Ca₂Fe₂SiO₇ [P2₁] / r²SCAN / total magnetic moment per atom: 0.00 Bohr magnetons per atom
B1 CdS / r²SCAN / volume: 20.4 Å³ per atom [measured: CdS (F-43m): volume = 24.81 Å³/atom (diffraction)]
WTe₂, atomically thin sheet, +1.6% in-plane uniaxial strain perpendicular to the shortest lattice vector, other dimensions fixed / RPBE / electron affinity χ: 3.45 eV
HfCoNi2Si4 [Pm] / MACE-MPA-0 (machine-learned potential) / lowest q = 0 optical phonon frequency ν_opt (minus sign if imaginary): 65.05 cm-1
ordered InP₀.₅As₀.₅ [P4̄m2], uniaxial strain ε = +2.25% along [001] / revPBE+D3(BJ) / energy relative to the unstrained structure: 1.963 meV/atom / σ (uniaxial, tension positive): 1.159 GPa
V₃PdCu₃Mg [P4mm] / revPBE / volume: 14.2 Å³ per atom
ordered Mg₀.₅Zn₀.₅F₂ [I4₁/amd], at a pressure of 7.5 GPa / HSE06@PBE / calculated energy band gap: 6.92 eV
InGa₂Sb₃ [P6₃mc] / r²SCAN / calculated energy band gap: 0.00 eV
Co₂PtNi₉ [P4/mmm] / PET-OMat-S (machine-learned potential) / bulk modulus B_0: 198 GPa
face-centered cubic Ag / WC / density of states within about 0.2 eV of the Fermi energy: 0.263 states/eV per atom / mean Fermi speed: 14.17 10⁵ m/s
MgZn2S2Se [P3m1], -1.5% biaxial strain in the (0001) plane / GW (G0W0 from PBEsol) / calculated energy band gap: 2.58 eV
CoAuGeSi [Pmn2₁], -3.6% equibiaxial strain in (010) / rev-vdW-DF2 / density of states within about 0.2 eV of the Fermi energy: 0.379 states/eV per atom
MoVS4 [P-6m2], -0.5% biaxial strain in the (0001) plane / PBE+D3(BJ) / density of states within about 0.2 eV of the Fermi energy: 0.305 states/eV per atom / near-E_F spin polarization: -34.10 % / largest on-site spin moment: 0.665 μ_B
TaNb3C4 [Pmm2], +3.6% biaxial strain in the (100) plane / optB88-vdW / density of states within about 0.4 eV of the Fermi energy: 0.243 states/eV per atom
Mg₂ZrGeO₆ [R3] / GW (G0W0 from PBEsol) / calculated energy band gap: 5.78 eV
SiGeO4 [F-43m] / GGA-PBE / calculated E_g^dir: 3.799 eV
ordered PbGe₀.₅Sn₀.₅ [P3m1] / GGA-PBEsol / density of states within about 0.2 eV of the Fermi energy: 0.603 states/eV per atom / mean Fermi speed: 5.914 10⁵ m/s
CdIn2Se4 [Ama2] / GGA-PBE / ΔH_f: -0.56 eV per atom
In₂S₂Se [P3̄m1] / r2SCAN+rVV10 / density of states within about 0.2 eV of the Fermi energy: 0.196 states/eV per atom
C [R3̄m], -1.6% equibiaxial strain in (0001) / rev-vdW-DF2 / volume: 8.7 Å³ per atom [measured: unstrained C (Fd-3m): volume = 5.67 Å³/atom (323 K, diffraction)]
Sr₂SnRuO₆ [P4/mmm] / SevenNet-l3i5 (machine-learned potential) / bulk modulus B_0: 153 GPa
SrMgH₄ [Cmc2₁], at a pressure of 2 GPa / SevenNet-l3i5 (machine-learned potential) / volume: 12.0 Å³ per atom
CaMnF₄ [I4/mcm] / PBEsol+U / largest on-site spin moment: 4.725 μ_B
PtPd₂NiSi₄ [Pm], uniaxial strain ε = +3% along [010] / GGA-PBE / density of states within about 0.2 eV of the Fermi energy: 0.251 states/eV per atom
IrCo₂PtSi₄ [Pm] / GGA-PBEsol / ΔH_f: -0.70 eV per atom
MnCdCl4, sheet / GGA-PBE / electron affinity χ: 4.30 eV
TiIrPd₂Si₄ [Pm] / r²SCAN / density of states within about 0.2 eV of the Fermi energy: 0.248 states/eV per atom
LuVHg [Fmm2], -3% equibiaxial strain in (010) / vdW-DF-cx / total magnetic moment per atom: 0.00 Bohr magnetons per atom
ZrTiCrN₃ [P3m1] / GGA-PBEsol (remark: not the ground state) / ΔH_f: -1.41 eV per atom
pyrochlore La₂Hf₂O₇ [Fd3̄m] / GGA-PBE / volume: 14.5 Å³ per atom
ordered Si₀.₅Ge₀.₅ [Pmma], +3.6% axial strain along [001] at fixed cross-section / rSCAN / calculated energy band gap: 0.24 eV [measured: Si0.5Ge0.5 (alloy, amorphous): optical gap = 1.45 eV (film, hydrogenated a-Si,Ge:H, about 50 at.% Ge, glow discharge, Tauc plot)]
L10 NiFe [P4/mmm], uniaxial strain ε = +1.5% along [001] / revPBE / calculated energy band gap: 0.00 eV